Calculated properties

PET-OMat-S (machine-learned potential) predicts that hexagonal AuCuV2Te4 (P-6m2) has a lowest q = 0 optical phonon frequency ν_opt (minus sign if imaginary) of 17.29 cm-1.
DFT (PBEsol) gives monoclinic Hf2ZrTiN4 (P2/m) (+1% biaxial strain in the (100) plane) a density of electronic states g(E) within roughly 0.2 eV on either side of the Fermi level of 0.355 states/eV per atom, a total energy per atom referenced to zero strain of 3.272 meV per atom and a half-trace of the in-plane stress tensor (compression negative) of 4.904 GPa.
revPBE gives monoclinic Mg3Cd4HgS8 (Pm) a mh* (harmonic average over directions) of 0.501 m_0.
DFT (PBE) predicts that tetragonal YNi2P2 (I4/mmm) (on the lattice of YNi2Si2) has a density of electronic states g(E) within roughly 0.2 eV on either side of the Fermi level of 0.340 states/eV per atom.
DFT (PBEsol) gives L12 TaCo3 (Pm-3m) a mean atomic volume of 11.5 A^3/atom. When it is measured, the volume is 12.36 Å³/atom (diffraction).
DFT (PBE) predicts that HgZnGaAs2 (P2/m) has a unit-cell parameter a of 5.454 Å, a b of 3.671 Å, a unit cell dimension c of 5.759 Å, a volumetric mass density of 7.261 g/cc, a mean nearest-neighbour distance of 2.716 Å and a β (conventional cell) of 105.7 degrees.
rev-vdW-DF2 gives hexagonal TiMo2ReS8 (P-6m2) a ΔHf of -0.94 eV/atom.
MACE-MPA-0 (machine-learned potential) predicts that rhombohedral MgBi2SnO6 (R3) has a ΔHf of -1.80 eV/atom.
rev-vdW-DF2 gives orthorhombic TaNbW2Se8 (Pmm2) a mean atomic volume of 21.3 A^3/atom.
DFT-LDA gives orthorhombic TiTaSi2 (Pmmm) a volumetric mass density of 8.117 g/cc, a mean nearest-neighbour distance of 2.565 Å, a unit-cell parameter a of 3.516 Å, a b of 3.737 Å, a unit cell dimension c of 4.438 Å and an average distance from the Ta site to its 12 nearest neighbors of 2.766 Å.
DFT (PBE) gives CrN (I4/mmm) (at 5 GPa) a max. atomic spin moment ms of 2.015 μ_B. Experimentally, CrN (phase not stated) at ambient pressure has an ordered moment of 2.4 μB (for Cr, 77 K).
LAK predicts that vacancy-ordered double perovskite Rb2SnBr6 (Fm-3m) (at 2 GPa) has a mean atomic volume of 31.4 A^3/atom.
PBE0 predicts that tetragonal SI2 (P4_2/mnm) (on the lattice of SeI2) has a theoretical bandgap energy of 2.36 eV.
rev-vdW-DF2 gives tetragonal InScPI (P4mm) a unit-cell parameter a of 3.688 Å, a unit cell dimension c of 8.815 Å, a volumetric mass density of 4.400 g/cc and a mean nearest-neighbour distance of 2.854 Å.
DFT (PBE) predicts that tetragonal CsAlH4 (I-4m2) (remark: doubtful) has a unit cell dimension c of 4.594 Å.
DFT (PBE) gives rhombohedral Mg2SnGeO6 (R3) a volumetric mass density of 5.130 g/cc, a mean nearest-neighbour distance of 1.977 Å, a unit-cell parameter a of 5.181 Å and a unit cell dimension c of 14.04 Å.